Computed values

* monoclinic YZr3N4(101) slab [C2/m]: the study of a molecule's splitting in DFT (r²SCAN, on a path from the gas that only a learned potential relaxed) (remark: on (101)) DFT-r2SCAN reaction barrier for H2O dissociation starting from the free molecule and clean surface 0.00 eV
* MgS [F-43m]: r²SCAN atomic volume 22.7 Å3/atom; vs observed: MgS (Fm-3m): volume 17.61 Å³/atom (diffraction)
* alpha-BaCu2Se2: an optimally tuned hybrid (PBE-based, with a spin-orbit correction) excess of the minimum direct energy gap over E_g as predicted by the optimally tuned hybrid 0.00 eV
* cubic MgCu4In [F-43m]: r²SCAN atomic volume 14.2 Å3/atom
* Ba3SrSb2O9 [P-1], no spin: r²SCAN atomic volume 17.0 Å3/atom; vs observed: Ba3SrSb2O9 (P-1): volume 16.27 Å³/atom (298 K, diffraction)
* orthorhombic La3Pd4Zn4 [Immm]: GGA-PBEsol E_form -0.67 eV per atom
* tetragonal RhCu2Zn5 [I4/mmm]: r²SCAN+rVV10 theoretical density 9.05 g/cc, decomposition energy (negative if stable) 8 meV atom⁻¹, cohesive energy 3.06 eV per atom, DOS(E_F) 0.26 per eV per atom
* triclinic Mg6AgGa3 [P-1], spin-paired calculation: r²SCAN atomic volume 19.1 Å3/atom
* orthorhombic HfTi2N3(103) slab [Immm]: r²SCAN (remark: on (103), O next to Hf, H to N) final-state energy for H2O dissociation onto adjacent sites (r2SCAN) -1.18 eV
* orthorhombic Y2CuTe [Cmcm]: r²SCAN E_form -0.87 eV per atom
* half-Heusler HoNiBi: r²SCANh E_form -0.83 eV per atom
* tetragonal ScZr3Sb2 [P4mm]: r²SCAN rigidity modulus 42 GPa, elastic modulus (E) 111 GPa
* MgZn2Se3 [Cc], B on Zn's site: a hydrogen-like model (on r²SCAN's band mass) (remark: a hydrogen-like estimate) E_C − E_D (HSE06) 0.03 eV, deepest defect level from the nearest band edge (HSE06) 0.03 eV
* Zn2Sn2Sb3As [C2]: r²SCAN+rVV10 K_0 53 GPa
* rhombohedral PtICl(21-31) slab [R-3m]: r²SCAN+rVV10 surface energy 0.16 J m-2
* orthorhombic Ge2Te2S [Fdd2]: r²SCAN+rVV10 K_0 14 GPa
* monoclinic Y2MoO6, neutral point defect V_Mo, Mo-rich conditions: r²SCAN defect formation enthalpy ΔH_f 12.68 eV
* IrSi7O16 [C2]: r²SCAN (remark: without LO-TO splitting) ω_max(Γ) 1243 cm-1
* half-Heusler MgPtSb(111) slab: r²SCAN surface energy 0.90 J m-2
* rhombohedral ordered SnTe0.0625S1.9375 [R3m]: r²SCANh E_form -0.47 eV per atom
* MnAl2 [P4/mmm]: r²SCAN atomic volume 16.4 Å3/atom
* orthorhombic AgCdGaTe3(031) slab [C2221]: r²SCAN+rVV10 surface energy 0.43 J m-2
* tetragonal Zr6Sn2O(001) slab [P4/mnc]: r²SCAN surface energy 1.46 J m-2
* Si6O11(C4H10N2)(OH)2 [C2/c], (101) surface: r²SCAN surface energy 1.22 J m-2
* monoclinic KBiO2(10-1) slab [C2/c]: band alignment in G0W0 (on r²SCAN's bands) E_vac − E_VBM at the G0W0 level 6.65 eV, electron affinity from one-shot GW 3.34 eV
* RbYBr4 [C2/c]: DD-r²SCANH with spin-orbit coupling DD-r2SCANH minimum direct gap minus fundamental gap 0.11 eV
* Co5Si2B [I4/mcm], (001) surface: RPBE adsorption energy of atomic oxygen at the GGA-RPBE level -0.168 eV
* orthorhombic Pm2InTe [Cmcm]: r²SCAN K_0 60 GPa
* tetragonal Ag2SeF6 [P42/mnm]: HSE magnetic moment 0.00 μ_B/atom
* La3SnO6 [R-3]: r²SCAN rigidity modulus 38 GPa, elastic modulus (E) 103 GPa
* Zr31VN32 [Pm-3m]: r²SCAN rigidity modulus 160 GPa, elastic modulus (E) 399 GPa
* tetragonal In2GaSb3 [I-4m2]: r²SCAN+rVV10 theoretical density 5.65 g/cc, decomposition energy (negative if stable) 14 meV atom⁻¹, cohesive energy 2.97 eV per atom